First-principles data

Q: What does r²SCAN+rVV10 give for SnCdTl2S4 in I-42m, no. 121?
A: The energy above the ground-state hull is 7 meV/atom, the cohesive energy per atom is 3.31 eV/atom, the ρ_calc is 6.29 g/cm3 and the E_form (SOC) is -0.538 eV/atom.

Task: estimate the DFT-HSE06 result for Sm3SbO3 in C2/m, no. 12 (remark: 4f levels left out).
Answer: calculated band-gap energy 1.1 eV

Q: What does DFT-r2SCAN give for roquesite (InCuS2)?
A: The average Bader volume per Cu atom is 14.2 Å³, the average Bader volume per In atom is 18.8 Å³ and the average Bader volume per S atom is 25.9 Å³.

Q: What does r²SCAN+U give for Ta2NiBa3O9 in P-3m1, no. 164?
A: The modulus of rigidity (G) is 86.8 GPa, the Young's modulus E is 219 GPa, the Poisson's ratio is 0.26, the ρ_calc is 7.95 g/cm3, the hydrostatic bulk modulus is 154 GPa and the A^U is 0.14.
Experiment gives it a density of 8.017 g/cm³ (1:2 ordered hexagonal perovskite, theoretical density from lattice parameters).

Q: What does DFT-r2SCAN give for Ga2CuPd4Mn in P4/mmm, no. 123?
A: The C11 is 263 GPa, the C12 is 80.9 GPa, the C13 is 140 GPa, the C33 is 217 GPa, the C44 is 69.5 GPa and the C66 is -1.0 GPa.

Task: estimate the DFT-r2SCAN result for Pd2Fe in P-3m1, no. 164.
Answer: unscreened plasma energy of the conduction electrons 6.65 eV, minimum unscreened ħω_p over polarizations 5.36 eV, plasmonic quality factor −ε_1/ε_2 at 633 nm 0.29, solar energy absorption of an opaque layer 33 %, daylight transmittance of a 10 nm film 22 % and width of the hyperbolic frequency range 0.00 eV

Q: What does DFT-r2SCAN give for PdV2N in Pmmn, no. 59?
A: The shortest V–N distance is 1.97 Å and the shortest V–Pd distance is 2.66 Å.

Task: estimate the DFT-r2SCAN result for Cu3Hf in Pmmn, no. 59.
Answer: C11 245 GPa, C12 96.8 GPa, C13 115 GPa, C22 227 GPa, C23 140 GPa and C33 216 GPa

Task: estimate the r²SCAN+U result for VTi2MgO6 in R3, no. 146.
Answer: electron effective mass in the ab plane 3.6 mₑ and c-axis electron effective mass 8.3 mₑ

Q: What does r²SCAN shifted to the HSE06 gap give for Ti2BaF10 in C2/c, no. 15?
A: The refractive index at 589 nm for light polarized at 13° to a is 1.61, the refractive index at 589 nm at 30° to the c axis is 1.65 and the n_b(589 nm) is 1.65.

Q: What does DFT-r2SCAN give for Ga4Pt6Sr in P-6m2, no. 187?
A: The bare plasma frequency ω_pl is 3.75 eV, the root-mean-square Fermi velocity is 5.09 ×10⁵ m/s, the bulk resistivity × electron mean free path is 19.8 ×10⁻¹⁶ Ω m², the lowest plasma frequency ω_p is 3.23 eV, the maximum Drude plasma frequency is 3.98 eV and the ρλ product along the best axis is 17.8 ×10⁻¹⁶ Ω m².

Task: estimate the r²SCAN+rVV10 result for P2Se3 in P21/c, no. 14.
Answer: linear pressure coefficient of E_g -201 meV/GPa, calculated slope of E_g versus the natural logarithm of volume 2.85 eV, calculated V(∂E_g^dir/∂V) 1.28 eV and hydrostatic bulk modulus 14.2 GPa

Q: What does DFT-r2SCAN give for Cd2Na14O9 in P-3, no. 147?
A: The formation enthalpy is -1.4 eV/atom.

Task: estimate the DFT-r2SCAN result for LuEuLiS3 in C2/m, no. 12.
Answer: shortest Li–S distance 2.46 Å, shortest Lu–S distance 2.66 Å and shortest Eu–S distance 2.91 Å

Task: estimate the DFT-r2SCAN result for Pt4Pd7Nb in P-1, no. 2.
Answer: zz component of the Nb electric-field-gradient tensor in its principal axis system -6.01 ×10²¹ V/m², EFG asymmetry (Nb) 0.87, magnitude of the Nb quadrupole coupling constant 46.5 MHz and position of the highest-frequency peak in the niobium NQR spectrum 7.24 MHz

Task: estimate the r²SCAN+U result for FeBiO3 in Pm, no. 6.
Answer: linear pressure coefficient of E_g -9.7 meV/GPa, calculated slope of E_g versus the natural logarithm of volume 0.72 eV, calculated V(∂E_g^dir/∂V) 2.45 eV, volume scaling exponent of the magnetic moment 0.08 and hydrostatic bulk modulus 74.7 GPa
Experiment gives FeBiO3 (R3c) a bulk modulus of 100 GPa (powder, synchrotron XRD in a diamond anvil cell at room temperature). Experiment gives FeBiO3 (phase not stated) a pressure slope of the gap of -58 meV/GPa (bulk, low pressure, below about 3.4 GPa).

Task: estimate the DFT-r2SCAN result for Zr2CuLaN4 in Cmcm, no. 63.
Answer: C11 416 GPa, C12 104 GPa, C13 92.2 GPa, C22 396 GPa, C23 116 GPa and C33 348 GPa

Q: What does DFT-r2SCAN give for AgFe2Sc8 in Imm2, no. 44?
A: The C11 is 114 GPa, the C12 is 38.7 GPa, the C13 is 45.2 GPa, the C22 is 111 GPa, the C23 is 46.6 GPa and the C33 is 105 GPa.

Q: What does DFT-r2SCAN give for RhPd2AgIn4 in R-3m?
A: The modulus of rigidity (G) is 25.6 GPa, the Young's modulus E is 71.9 GPa, the Poisson's ratio is 0.40, the ρ_calc is 10.3 g/cm3, the hydrostatic bulk modulus is 123 GPa and the A^U is 3.1.

Q: What does DFT-r2SCAN give for Ta2NiB2 in P4/mbm?
A: The mean net atomic charge of Ta from Bader analysis is 1.42 e, the mean net atomic charge of Ni from Bader analysis is -0.43 e and the mean net atomic charge of B from Bader analysis is -1.20 e.

Task: estimate the r²SCAN+rVV10 result for Rb4ScNp3S8 in R-3m.
Answer: valence band edge splitting ΔE_v between spin channels 2.18 eV and fully spin-polarised energy range at the bottom of the conduction band 0.33 eV

Task: estimate the DFT-r2SCAN result for Ru2SrBaGe2 in P4mm, no. 99.
Answer: incompressibility 31 GPa

Task: estimate the r²SCAN+rVV10 result for Sr2Mg3Bi4 in Cmce.
Answer: mean net atomic charge of Sr from Bader analysis 1.38 e, mean net atomic charge of Mg from Bader analysis 1.49 e and mean net atomic charge of Bi from Bader analysis -1.81 e

Task: estimate the DFT-r2SCAN result for W3Nd2O12 in C2/c, no. 15 (remark: 4f levels left out).
Answer: linear pressure coefficient of E_g 18.7 meV/GPa, calculated slope of E_g versus the natural logarithm of volume -1.32 eV, calculated V(∂E_g^dir/∂V) -1.17 eV and hydrostatic bulk modulus 70.5 GPa

Q: What does DFT-r2SCAN give for Ti6VRu5 in Immm?
A: The electronic DOS at the Fermi energy is 0.40 per eV per atom.

Q: What does DFT-r2SCAN give for NdPd2O4 in I41/a?
A: The C16 is 30.0 GPa.

Task: estimate the DFT-r2SCAN result for Zn4Ag2Ca3 in C2/m, no. 12.
Answer: zz component of the Ag electric-field-gradient tensor in its principal axis system 8.76 ×10²¹ V/m² and EFG asymmetry (Ag) 0.03

Task: estimate the r²SCAN+rVV10 result for C24H18N10O10 in P-1, no. 2.
Answer: average Bader volume per C atom 9.4 Å³, average Bader volume per H atom 5.1 Å³, average Bader volume per O atom 16.2 Å³ and average Bader volume per N atom 11.6 Å³

Task: estimate the DFT-r2SCAN result for YRhSi in Pnma.
Answer: C11 232 GPa, C12 75.2 GPa, C13 94.6 GPa, C22 233 GPa, C23 114 GPa and C33 158 GPa

Task: estimate the DFT-HSE06 result for O'3-NiNaO2.
Answer: calculated band-gap energy 2.2 eV

Task: estimate the DFT-r2SCAN result for MoVNb in I4mm, no. 107.
Answer: formation enthalpy -0.1 eV/atom

Q: What does DFT-HSE06 give for K3SnF7 in Cm?
A: The calculated minimum direct energy gap is 6.73 eV, the calculated band-gap energy (incl. SOC) is 6.60 eV and the calculated spin-orbit-corrected direct band-gap energy is 6.74 eV.